Simulation summary

* ε-tantalum nitride (space group P-62m): PET-MAD-S 1.6 (machine-learned potential) average volume per atom 11.5 Å³/atom [experiment: volume = 11.34 Å³/atom (diffraction)]
* rubidium telluride (Rb2Te) (space group Fm-3m): PET-OMat-S (machine-learned potential) speed of sound (longitudinal, polycrystalline) 2.478 km s⁻¹, isotropic aggregate VS 1.339 km s⁻¹, ΘD (elastic) 118.4 K
* Sc2TiS4Cl2 (space group I4/mmm): PET-OMat-S (machine-learned potential) lowest optical-branch frequency at the BZ center (negative for an imaginary mode) -51.64 cm^-1
* Ca3RuCrO6 (space group C2/c): PBE+U formation energy per atom -2.58 eV atom⁻¹
* ordered NaGa0.5Al0.5O2 (space group Pc): PBEsol average volume per atom 12.8 Å³/atom
* Cu2CoF5 (space group C2/c): PBE+U unit-cell parameter a 10.62 angstrom, cell parameter along the b axis 5.326 angstrom, unit-cell edge length c 7.349 angstrom, lattice angle β of the conventional cell 108.2 degrees
* niobium diselenide (NbSe2), freestanding sheet, on the lattice of MoSe2: PBEsol (remark: without LO-TO splitting) maximum zone-center phonon frequency (no LO-TO splitting) 325 cm^-1
* zinc silicon nitride (ZnSiN2) (space group P3m1): PET-OMat-S (machine-learned potential) formation energy per atom -0.52 eV atom⁻¹
* BaCa2As2 (space group Cmc2_1): PBE computed band-gap energy 0.73 eV
* fluorite ceria, -1% biaxial strain in the (001) plane: HSE06 computed minimum direct band gap 3.795 eV [experiment: unstrained CeO2 (cubic fluorite, Fm-3m): smallest direct gap = 3.27 eV (powder, UV-vis absorption)]
* Si2CN4 (space group Aea2), +2.4% biaxial strain in the (001) plane: PBEsol distance from silicon to the furthest atom in its first coordination sphere 1.765 angstrom, strain along the (001) plane normal -1.365 %
* monoclinic sodium hydroxide, +1.5% uniaxial strain along [010]: HSE06 computed band-gap energy 4.80 eV
* simple cubic Ge (space group Pm-3m): PW91 density of states within about 0.4 eV of the Fermi energy 0.489 states/eV per atom
* NiPt (space group R-3m), +4.5% shear strain between [0001] and [11-20]: PBE density of states within about 0.2 eV of the Fermi energy 1.477 states/eV per atom, mean Fermi velocity ⟨vF⟩ 3.245 10⁵ m/s, electron spin polarization in an energy window around EF -66.36 %, largest single-site spin moment (m_max) 0.822 Bohr magnetons, strain-induced change in total energy 7.231 meV per atom, shear stress 3.784 GPa [experiment: unstrained Ni0.5Pt0.5 (alloy, Fm-3m): ordered moment = 0.28 μB (for Ni, magnetic diffuse neutron scattering)]
* trirutile Ta2VO6, spins ferromagnetic: BLYP largest single-site spin moment (m_max) 1.829 Bohr magnetons
* hcp Mg (space group P63/mmc), -2.4% biaxial strain in the (11-20) plane, other dimensions held: PET-OMAD-S (machine-learned potential) lowest optical-branch frequency at the BZ center (negative for an imaginary mode) 140.7 cm^-1